Calculated properties

crystal, space group, case, theory, remark, result, measured
tetragonal CuGaCl4, #82, -, GGA-PBEsol, -, lowest optical phonon at the zone centre (negative if imaginary) 55.06 cm⁻¹; mean electronic relative permittivity 3.382; long-wavelength refractive index (mean over directions) 1.839; birefringence (extraordinary less ordinary index) 0.079, -
tetragonal Y2PtNi, #123, -, rev-vdW-DF2, -, density of states within about 0.2 eV of the Fermi level 0.647 states/eV per atom, -
tetragonal Rb5AuI4, #139, "(001) biaxial strain, ε = +0.5%", r²SCAN, -, volume 49.7 Å³ per atom, -
rhombohedral Ni5AuSn6, #148, "-2.25% biaxial strain in (0001), no Poisson relaxation", r²SCAN, -, "density of states within about 0.4 eV of the Fermi level 0.434 states/eV per atom; energy relative to the unstrained cell 15.84 meV/atom; mean in-plane stress, positive in tension -6.722 GPa", -
Eu2FeH6, Fm-3m, -, GGA-PBEsol, -, lowest optical phonon at the zone centre (negative if imaginary) 109.6 cm⁻¹, -
ZrPdSi, P-6m2, -, LDA (VWN), -, calculated band gap 0.00 eV, -
rhombohedral Na2SrPbBr6, #146, -, HSE, -, calculated band gap 4.84 eV, -
wurtzite InAs, P63mc, -1.5% biaxial strain in the (0001) plane, r²SCAN, -, lattice constant a 4.247 Å; lattice constant c 7.140 Å; density 5.651 g/cm³; mean distance to the nearest neighbour 2.620 Å; shortest distance from In to its first shell of neighbours 2.620 Å; longest distance from In to its first shell of neighbours 2.646 Å, "unstrained InAs (F-43m): density 5.66 g/cm³ (300 K); unstrained InAs (wurtzite, P63mc): a = 4.274 Å"
Hf6Ga2C, P4/mmm, -, GGA-PBEsol, -, lowest optical phonon at the zone centre (negative if imaginary) 77.11 cm⁻¹, -
Al4SiC4, P63mc, -, PET-OMat-S+D3(BJ) (machine-learned potential), without LO-TO splitting, highest zone-center phonon frequency 877 cm⁻¹, -
tetragonal La2InGe, #123, -, PET-MAD-S 1.6 (machine-learned potential), -, bulk modulus 57 GPa, -
10H-silicon carbide, #156, +1% [0001] uniaxial strain, SevenNet-l3i5 (machine-learned potential), -, volume 10.6 Å³ per atom, unstrained SiC (P3m1): volume 10.34 Å³/atom (diffraction)
tetragonal La2YSn, #123, -, SCAN+rVV10, -, volume 30.0 Å³ per atom, -
cubic V3PtN, #221, -, HSE, -, formation energy -0.86 eV per atom, -
hexagonal Ti4AlN2S, #187, lattice fixed to that of Ti4AlC2S, GGA-PBEsol, -, resistivity from phonons at 300 K (in the basal plane) 26.78 μΩ cm; resistivity from phonons at 300 K (along c) 59.14 μΩ cm; electron-phonon coupling constant λ 0.432; electrons' mean free path at 300 K 4.679 nm, -
cubic Au6SnSb, #225, -, PET-OMat-S (machine-learned potential), -, formation energy 0.00 eV per atom, -
trigonal Y2O2Se (yttrium oxyselenide), #164, "(0001) biaxial strain, ε = +1.2%", GGA-PBEsol, -, calculated smallest direct gap 2.430 eV, -
orthorhombic Cu2SnTe3, #44, -, optPBE-vdW, -, volume 30.1 Å³ per atom, -
MAX-phase Mo2GaC, -, +1% [1-100] uniaxial strain, AM05, -, volume 13.0 Å³ per atom, -
half-Heusler LiCaP, #216, -, r2SCAN+D3(BJ), -, volume 22.4 Å³ per atom, -
Sc2Si2Se7, C2/m, -, MACE-MPA-0 (machine-learned potential), without LO-TO splitting, highest zone-center phonon frequency 318 cm⁻¹, -
hexagonal Sn2PbSi, #187, -3% [0001] uniaxial strain, HSEsol, -, calculated band gap 0.00 eV, -
monoclinic In2Al, #12, -, GGA-PBEsol, -, formation energy 0.12 eV per atom, -
rhombohedral Sr2AgO2Cl, #166, -, r²SCAN, -, density 4.358 g/cm³; mean distance to the nearest neighbour 2.341 Å; lattice constant a 3.988 Å; lattice constant c 29.09 Å; mean distance from the Cl site to its 6 nearest neighbours 3.140 Å, -